Formula	Symmetry	Case	Theory	Result	observed
ZrNbW₄	F-43m	Fe_W center, 1 of 16 replaced	r²SCAN	lattice constant a 7.512 Å; mean distance from the doped site to its 6 nearest neighbours 2.598 Å; change in volume per atom -1.636 %	-
SrCaZnP₂	Cmc2₁	-	r²SCAN	lattice constant a 4.151 Å; lattice constant b 16.20 Å; lattice constant c 6.958 Å	-
Mg₂TiO₄	P4₁22	Ga_Ti center, 1 of 4 replaced	r²SCAN	lattice constant a 5.960 Å; lattice constant c 8.435 Å; mean distance from the doped site to its 6 nearest neighbours 1.995 Å; change in volume per atom 0.051 %	-
gahnite (ZnAl₂O₄)	-	Se_Zn center, 1 of 4 replaced	HSE	lattice constant a 8.180 Å; mean distance from the doped site to its 4 nearest neighbours 2.144 Å; change in volume per atom 3.732 %	-
Ga₅AlAs₂Sb₄	Pm	Si_Sb center (site 2 of 4), 12.5% Si doping	r²SCAN	lattice constant a 7.257 Å; lattice constant b 4.190 Å; lattice constant c 10.32 Å; mean distance from the doped site to its 4 nearest neighbours 2.419 Å; change in volume per atom -2.439 %	-
fergusonite LaNbO₄	-	Gd_La center, 1 of 4 replaced	GGA-PBEsol	lattice constant a 7.202 Å; lattice constant b 11.32 Å; lattice constant c 5.139 Å; mean distance from the doped site to its 8 nearest neighbours 2.409 Å; change in volume per atom -2.144 %	-
Zn₂STe	Cm	-	GGA-PBEsol	lattice constant a 6.998 Å; lattice constant b 4.040 Å; lattice constant c 20.01 Å	-
Hf₃Ta₂S₅Se₅	P3m1	-	r2SCAN+D3(BJ)	lattice constant a 3.586 Å; lattice constant c 30.27 Å	-
Hg3Zn4Te7	Cm	-	r²SCAN	lattice constant a 7.716 Å; lattice constant b 4.454 Å; lattice constant c 25.72 Å	-
CaPt₂AuO₆	C2/m	B_O center (3-fold site), 1 of 18 replaced	GGA-PBEsol	lattice constant a 7.214 Å; lattice constant b 10.27 Å; lattice constant c 3.314 Å; mean distance from the doped site to its 3 nearest neighbours 1.972 Å; change in volume per atom 0.818 %	-
Mg₄Ir₂GeSi	P-6m2	Bi_Ge center, 1 of 4 replaced	r²SCAN	lattice constant a 4.277 Å; lattice constant c 8.745 Å; mean distance from the doped site to its 3 nearest neighbours 2.605 Å; change in volume per atom 2.229 %	-
Ta₃Ru	P4/mmm	Ag_Ru center, 1 of 8 replaced	GGA-PBEsol	lattice constant a 3.203 Å; lattice constant c 6.471 Å; mean distance from the doped site to its 8 nearest neighbours 2.788 Å; change in volume per atom 0.749 %	-
In₃Al₂Sb₅	Imm2	-	HSE	lattice constant a 4.525 Å; lattice constant b 22.58 Å; lattice constant c 6.383 Å; density 5.130 g/cm³; mean distance to the nearest neighbour 2.721 Å; shortest distance between two atoms 2.669 Å	-
ZrAu2Al	P63/mmc	-	r²SCAN	lattice constant a 4.422 Å; lattice constant c 8.726 Å; density 11.51 g/cm³; mean distance to the nearest neighbour 2.730 Å; shortest distance between two atoms 2.669 Å	-
Sc₁₀In₃Te₃	P-62m	Al_In center, 1 of 6 replaced	r²SCAN	lattice constant a 8.417 Å; lattice constant c 5.996 Å; mean distance from the doped site to its 11 nearest neighbours 3.085 Å; change in volume per atom -0.708 %	-
Sn₃Si₅	I-42m	C_Sn center (site 1 of 2), 1 of 15 replaced	r²SCAN	lattice constant a 5.778 Å; lattice constant c 11.53 Å; mean distance from the doped site to its 4 nearest neighbours 2.014 Å; change in volume per atom -4.538 %	-
Ni3Si	P63/mmc	-	r²SCAN	lattice constant a 4.934 Å; lattice constant c 3.954 Å	-
wolframite-type InTaO₄	-	-	HSE	lattice constant a 4.836 Å; lattice constant b 5.798 Å; lattice constant c 5.164 Å	a = 4.826, b = 5.775, c = 5.155 Å (wolframite, powder XRD, on the paper's own axes)
LaYZnAl	F-43m	-	r²SCAN	lattice constant a 7.398 Å	-
Bi₂OS₂	Cmc2₁	-	r²SCAN	lattice constant a 3.924 Å; lattice constant b 15.40 Å; lattice constant c 7.521 Å	-
WMo₉Ge₆	C2	Pb_Mo center (6-fold site), 1 of 18 replaced	r²SCAN	lattice constant a 11.00 Å; lattice constant b 9.795 Å; lattice constant c 5.270 Å; mean distance from the doped site to its 6 nearest neighbours 2.913 Å; change in volume per atom 3.943 %	-
In₃Se₄	R-3m	Ti_In center (3-fold site), 1 of 12 replaced	r2SCAN+rVV10	lattice constant a 3.993 Å; lattice constant c 37.97 Å; mean distance from the doped site to its 3 nearest neighbours 2.487 Å; change in volume per atom -0.872 %	-
WAl₅	P6₃22	Sb_W center, 1 of 8 replaced	r²SCAN	lattice constant a 4.896 Å; lattice constant c 8.946 Å; mean distance from the doped site to its 12 nearest neighbours 2.916 Å; change in volume per atom 2.435 %	-
RaPdO₂	Cmcm	Se_O center, 1 of 16 replaced	HSE	lattice constant a 6.082 Å; lattice constant b 9.447 Å; lattice constant c 5.417 Å; mean distance from the doped site to its 2 nearest neighbours 2.444 Å; change in volume per atom 4.050 %	-